| crystal | space group | functional | calculated band gap [eV] | measured |
|---|---|---|---|---|
| C6H10N18O2 | P-1 | r2SCAN+rVV10 | 3.06 | - |
| thallium lead cobalt chloride TlPbCoCl5 | C2/c | r2SCAN+U+rVV10 | 3.23 | - |
| thallium gallium uranium chloride TlGaUCl6 | P-31c | HSE06 hybrid DFT | 2.70 | - |
| AgLaTeSe | P21/c | HSE06 hybrid DFT | 1.21 | - |
| Sc3CrRu4 intermetallic | P4/mmm | r2SCAN meta-GGA | 0.00 | - |
| yttrium indium oxide YInO3 | P63/mmc | HSE06 hybrid DFT | 3.58 | YInO3 (P63cm): band gap 3.8 eV (powder, diffuse reflectance edge) |
| Ra2YBiO6 | Fm-3m | r2SCAN meta-GGA | 2.58 | - |
| Rb2CuAuS2 | C2/m | r2SCAN+rVV10 | 1.61 | - |
| cerium thorium protactinium nitride Ce3Th2PaN6 | C2/m | HSE06 hybrid DFT | 0.00 | - |
| lanthanum nitride LaN | Pmmn | HSE06 hybrid DFT | 0.90 | - |
| C18H18N2 | P-1 | HSE06 hybrid DFT | 3.44 | - |
| radium strontium hydride Ra4SrH10 | R-3m | HSE06 hybrid DFT | 2.05 | - |
| barium tantalum nitride BaTa2N4 | Cc | HSE06 hybrid DFT | 3.63 | - |
| Ca6N3Br2Cl | P-3m1 | HSE06 hybrid DFT | 3.54 | - |
| zinc molybdenum fluoride ZnMoF6 | C2/m | r2SCAN+U | 1.87 | - |
| RbSb3Se5 | Pnma | r2SCAN+rVV10 | 0.91 | - |
| thallium lanthanum oxide Tl3LaO6 | P21/m | HSE06 hybrid DFT | 1.26 | - |
| strontium gallium antimonide Sr4GaSb4 | P42/nmc | HSE06 hybrid DFT | 0.00 | - |
| yttrium rhodium telluride Y5RhTe4 | I4/mmm | HSE06 hybrid DFT | 0.00 | - |
| bismuth scandium sulfide Bi3ScS6 | P21/m | HSE06 hybrid DFT | 1.53 | - |
| silver titanium oxide Ag2Ti4O9 | C2/m | HSE06 hybrid DFT | 3.17 | - |
| RuTlO4Cl | C2/m | HSE06 hybrid DFT | 1.42 | - |
| α-V2Zn2O7 | - | GW (G₀W₀@r2SCAN) | 4.56 | - |
| sodium nickel rhodium oxide Na4NiRhO6 | C2 | HSE06 hybrid DFT | 1.53 | - |
| potassium sodium gold oxide KNa2AuO2 | Pnnm | HSE06 hybrid DFT | 3.57 | - |
| Pa2Na2O5Cl2 | I4/mmm | HSE06 hybrid DFT | 4.66 | - |
| Ir2Pt | P-3m1 | r2SCAN meta-GGA | 0.00 | - |
| Sr2FeTeO6 | P-1 | HSE06 hybrid DFT | 1.95 | - |
| thallium nickel sulfide TlNi2S3 | P-3m1 | HSE06 hybrid DFT | 0.98 | - |
| Mn3Ni3Te2O16 | Cm | HSE06 hybrid DFT | 1.38 | - |
| lithium barium technetium chloride Li2BaTcCl8 | P-1 | HSE06 hybrid DFT | 2.99 | - |
| barium strontium niobium oxide BaSrNb2O6 | P4/mmm | HSE06 hybrid DFT | 0.00 | - |